First-principles data

crystal & symmetry & case & expt. & method & remark & result \\
\hline
orthorhombic copper metagermanate & - & substitutional Al impurity at the Cu site (Al_Cu), 1/8 substitution & undoped CuGeO3 (Pmma): optical gap = 3.5 eV (roughly, at an unstated temperature, from the absorption edge) & r2SCAN0 & not the ground state; doubtful: the moment doesn't fit the electron count, so bands are partly filled on this k-mesh & calculated largest energy gap near the Fermi level 3.643 eV; calculated electronic gap between occupied and empty levels 0.000 eV; net spin magnetization integrated over the cell 6.25 μ_B; largest atomic spin magnetic moment 0.812 μ_B \\
Ga₃InAs₄ & Pm & - & In0.25Ga0.75As (alloy, F-43m): band gap = 1.18 eV (film, strained on GaAs, optical measurement) & HSE06 & - & calculated largest energy gap near the Fermi level 0.769 eV; calculated electronic gap between occupied and empty levels 0.769 eV \\
Pb3Cd2S5 & C2/m & neutral Cd-on-Pb antisite (site 2 of 2), 30-atom cell & - & TPSSh & - & calculated largest energy gap near the Fermi level 1.848 eV; calculated electronic gap between occupied and empty levels 1.848 eV \\
Sn₃Pb₄S₇ & Imm2 & neutral missing Pb atom (v_Pb) (site 3 of 4), simulation box of 28 atoms & - & HSE06 & - & calculated largest energy gap near the Fermi level 0.713 eV; calculated electronic gap between occupied and empty levels 0.713 eV \\
CsMgH3 & R-3m & O substituting for H (site 1 of 2), 11.1% O & - & r²SCAN & - & calculated largest energy gap near the Fermi level 3.609 eV; calculated electronic gap between occupied and empty levels 0.000 eV \\
Al₃In₂PAs₄ & I4̄m2 & - & - & GW (G0W0 from r2SCAN) & - & calculated largest energy gap near the Fermi level 1.787 eV; calculated electronic gap between occupied and empty levels 1.787 eV \\
MnB₂GeO₆ & R3̄ & - & - & HSE06 & - & calculated largest energy gap near the Fermi level 4.963 eV; calculated electronic gap between occupied and empty levels 4.963 eV; largest atomic spin magnetic moment 4.516 μ_B \\
ZnGePAs & Cc & substitutional S impurity at the P site (S_P), 1/8 substitution & - & HSE06 & - & calculated largest energy gap near the Fermi level 1.185 eV; calculated electronic gap between occupied and empty levels 0.000 eV \\
Al₄PAs₂Sb & Amm2 & substitutional Te impurity at the As site (Te_As), 1/12 substitution & - & LDA & - & calculated largest energy gap near the Fermi level 0.819 eV; calculated electronic gap between occupied and empty levels 0.000 eV \\
Sn₃S₅Se & - & two-dimensional crystal & - & HISS & - & calculated largest energy gap near the Fermi level 2.568 eV; calculated electronic gap between occupied and empty levels 2.568 eV \\
SrY₂O₄ (strontium yttrate) & Cmcm & - & SrY2O4 (Pnma): band gap = 6.1 eV (vacuum-ultraviolet reflectance) & GGA-PBEsol & - & calculated largest energy gap near the Fermi level 3.074 eV; calculated electronic gap between occupied and empty levels 3.074 eV \\
Ba₂F₂BrI & P4mm & - & - & PBEsol+D3(BJ) & - & calculated largest energy gap near the Fermi level 4.689 eV; calculated electronic gap between occupied and empty levels 4.689 eV \\